We ran DFT (PBEsol) on TaW4C5 in P-6m2 and found that its D(E) averaged from about 0.2 eV below to about 0.2 eV above EF is 0.264 states/eV per atom. When HfW2CN2 in P3m1 is calculated with r2SCAN+rVV10 (remark: doubtful: it includes the strain energy of another functional's geometry), the heat of formation is -0.51 eV/atom. When Y3TlZnP4 in P-43m (uniaxial strain ε = -1.6% along [111]) is calculated with SevenNet-0 (machine-learned potential), the total energy per atom referenced to zero strain is 0.262 meV/atom and the longitudinal stress in uniaxial tension (+) or compression (−) is -0.155 GPa. We ran HSE06@PBE on MgCdTe2 in R3m (under biaxial strain of -1% in the (0001) plane) and found that its calculated Eg (direct) is 2.123 eV. When MnFePb4 in I422 is calculated with MACE-MPA-0 (machine-learned potential) (remark: without LO-TO splitting), the highest Γ-point phonon frequency is 128 cm⁻¹. When MgZn3Se2Te2 in Pm is calculated with DFT-LDA (remark: doubtful: it includes the strain energy of another functional's geometry), the heat of formation is -0.61 eV/atom. We ran MACE-MPA-0+D3(BJ) (machine-learned potential) on Co2GeSi in P21 (uniaxial strain ε = -0.75% along [100]) and found that its average volume per atom is 11.2 Å³ per atom. When MoTe2 (P63/mmc) is measured, the smallest direct gap is 1.06 eV (spectroscopic ellipsometry). We ran HSE06@PBE on 3R-molybdenum ditelluride and found that its calculated Eg (direct) is 1.591 eV. We ran PET-OMAD-S (machine-learned potential) on AgIn2Sn2 in I4/mmm (uniaxial strain ε = +1% along [110]) and found that its average volume per atom is 23.9 Å³ per atom. We ran GFN1-xTB (tight binding) on Ti4CN3 in Pmmm (under biaxial strain of -2% in the (010) plane) and found that its total energy per atom referenced to zero strain is 10.06 meV/atom and its half-trace of the in-plane stress tensor (compression negative) is -9.091 GPa. When FeCoTi4O8 in F-43m is calculated with DFT (PBE) (remark: doubtful: it includes the strain energy of another functional's geometry), the heat of formation is -2.31 eV/atom. When GaB5N4As2 in Amm2 is calculated with PBE+D3(BJ), the calculated band-gap energy is 0.00 eV. We ran PBE0@PBE on Al2PAs in P3m1 and found that its calculated Eg (direct) is 3.377 eV. We ran PBE+D3(BJ) on As in Im-3m and found that its D(E) averaged from about 0.4 eV below to about 0.4 eV above EF is 0.521 states/eV per atom and its energy per atom referenced to the Pm-3m structure is 304.7 meV/atom. We ran WC on HgMgSeTe in R3m (remark: doubtful: the gap is so narrow that the bands may be inverted) and found that its average electron effective mass is 0.03 m_e. When CdSnN2 in P3m1 (at 3 GPa) is calculated with DFT (PBE), the average volume per atom is 16.0 Å³ per atom. We ran DFT (PBE) on ScMgBiSb in P4/nmm (lattice fixed to that of LaMgBiSb) and found that its mean nearest-neighbour (NN) spacing is 3.134 Å and its mean Sc-site bond distance (CN = 12) is 3.584 Å. We ran DFT (PBE) on Mn2CoNi in Pmmm (under biaxial strain of -1.2% in the (010) plane) and found that its maximum distance from Co to its first-shell neighbors is 2.500 Å and its lattice strain Δd/d0 of the (010) planes is 1.033 %. We ran PET-OMAD-S (machine-learned potential) on orthorhombic zinc silicon nitride in Pna21 (uniaxial strain ε = -1.5% along [010]) and found that its average volume per atom is 10.2 Å³ per atom. When MgZn4O5 in I-4m2 is calculated with MACE-MPA-0 (machine-learned potential), the C44 is 66.65 GPa. When In3GaN4 in P3m1 (under biaxial strain of +3.6% in the (10-10) plane) is calculated with CHGNet 0.3.0 (machine-learned potential), the total energy per atom referenced to zero strain is 18.24 meV/atom and the half-trace of the in-plane stress tensor (compression negative) is 5.414 GPa. When Ag2PdSn in F-43m is calculated with MACE-MPA-0 (machine-learned potential), the heat of formation is -0.18 eV/atom. We ran MACE-MPA-0 (machine-learned potential) on Ni6AuCu2Sn3 in P-3m1 (under biaxial strain of -1% in the (0001) plane) and found that its total energy per atom referenced to zero strain is 2.428 meV/atom and its half-trace of the in-plane stress tensor (compression negative) is -2.828 GPa. We ran HSE06 hybrid DFT on a sheet of WS2 and found that its calculated band-gap energy is 2.58 eV. We ran DFT (PBE) on HfWAg2S4 in P3m1 (at 1 GPa) and found that its average volume per atom is 18.9 Å³ per atom. In experiments on MgGeO3 (Pbca), the optical gap is 5.68 eV (polycrystal, 295 K, diffuse reflectance). When ilmenite-type MgGeO3 in R-3 is calculated with optB88-vdW, the calculated Eg (direct) is 3.416 eV. We ran DFT (PBEsol) on Al4SbPAs2 in Pm (uniaxial strain ε = +0.75% along [001]) and found that its average volume per atom is 23.8 Å³ per atom. When Co2Pt3Ni in C2/m (under biaxial strain of -0.5% in the (001) plane) is calculated with EAM (force field), the total energy per atom referenced to zero strain is 0.432 meV/atom and the half-trace of the in-plane stress tensor (compression negative) is -1.088 GPa. We ran r2SCAN meta-GGA on a sheet of Na2H6SnSe6 and found that its conduction band minimum below the vacuum level is 3.28 eV. We ran DFT-LDA on Cd3Br4Cl2 in P-1 (under biaxial strain of -1.2% in the (100) plane) (remark: doubtful) and found that its harmonic mean of the directional hole effective masses is 1.011 m_e. We ran DFT (PBEsol) on tin nitride (Sn3N4) in I-43d (remark: without LO-TO splitting) and found that its highest Γ-point phonon frequency is 700 cm⁻¹. We ran revPBE+D3(BJ) on InAl3N4 in P3m1 and found that its harmonic mean of the directional hole effective masses is 0.726 m_e.